DFT results

C (space group Fd-3m) by r²SCAN -> average volume per atom 5.6 Å^3/atom [experiment: volume 5.67 Å³/atom (323 K, diffraction)]
YCBr (space group C2/m, monoclinic) by PBE+D3(BJ) -> average volume per atom 21.0 Å^3/atom
CuPt-ordered In$_{0.5}$Al$_{0.5}$P by PET-MAD-S 1.6 (machine-learned potential) -> average volume per atom 23.0 Å^3/atom
VTaC$_{2}$ (space group P$\bar{6}$, hexagonal) by PET-OMAD-S (machine-learned potential) -> average volume per atom 10.6 Å^3/atom
Zn2TeSe (space group C2) by Stillinger-Weber (force field) -> average volume per atom 25.6 Å^3/atom
ordered Bi$_{4}$Te$_{2.5}$Se$_{0.5}$ (space group P2/m, monoclinic) by PBE+D3(BJ) -> average volume per atom 33.2 Å^3/atom
LiAlSi (space group P4/nmm, tetragonal) by RPBE+D3 -> average volume per atom 17.5 Å^3/atom [experiment: LiAlSi (F-43m): volume 17.38 Å³/atom (diffraction)]
HfMoN$_{2}$ (space group P$\bar{6}$m2, hexagonal) by PET-OMat-S (machine-learned potential) -> average volume per atom 10.7 Å^3/atom
strontium sulphite (space group P2$_{1}$/m, monoclinic) by SevenNet-l3i5 (machine-learned potential) -> average volume per atom 14.9 Å^3/atom
Si$_{5}$C$_{3}$ (space group P$\bar{4}$3m, cubic) by MEAM (force field) -> average volume per atom 12.8 Å^3/atom
SrSnS$_{3}$ (space group Pnma, orthorhombic) by r²SCAN -> average volume per atom 23.0 Å^3/atom
antifluorite dipotassium monoxide by GGA-PBEsol -> average volume per atom 21.2 Å^3/atom [experiment: volume 22.22 Å³/atom (diffraction)]
defect stannite zinc indium selenide (space group I$\bar{4}$2m, tetragonal) by r²SCAN -> average volume per atom 27.6 Å^3/atom [experiment: ZnIn2Se4 (I-4): volume 26.60 Å³/atom (diffraction)]
PtNiSi$_{2}$ (space group Pmn2$_{1}$, orthorhombic) by PET-OMat-S (machine-learned potential) -> average volume per atom 13.8 Å^3/atom
AgCu (space group P4/nmm, tetragonal) by r²SCAN -> average volume per atom 14.4 Å^3/atom
tellurium (space group C2, monoclinic) by r2SCAN+D3(BJ) -> average volume per atom 34.2 Å^3/atom [experiment: Te (P3121): volume 33.94 Å³/atom (diffraction)]
PtPdTe$_{4}$ (space group C2/m, monoclinic) by PET-MAD-S 1.6 (machine-learned potential) -> average volume per atom 25.8 Å^3/atom
ordered NiGe$_{0.5}$Si$_{0.5}$ (space group Pmc2$_{1}$, orthorhombic) by SevenNet-l3i5 (machine-learned potential) -> average volume per atom 12.8 Å^3/atom
α-plumbous oxide (space group P4/nmm, tetragonal) by rev-vdW-DF2 -> average volume per atom 20.5 Å^3/atom [experiment: volume 19.63 Å³/atom (78 K, diffraction)]
alpha-gallium(III) phosphate (space group P3$_{1}$21, trigonal) by DFT-LDA -> average volume per atom 12.3 Å^3/atom [experiment: volume 12.74 Å³/atom (293 K, diffraction)]
α-argentic fluoride (space group Pbca, orthorhombic) by r2SCAN+D3(BJ) -> average volume per atom 13.6 Å^3/atom [experiment: volume 13.80 Å³/atom (diffraction)]
HfSiC2 (space group P3m1) by DFT-LDA -> average volume per atom 12.7 Å^3/atom
ordered Ge$_{0.375}$Si$_{0.625}$ (space group Pm, monoclinic) by DFT-LDA -> average volume per atom 20.6 Å^3/atom
Ga2AlBN2P2 (space group Pm) by PET-OMat-S (machine-learned potential) -> average volume per atom 13.8 Å^3/atom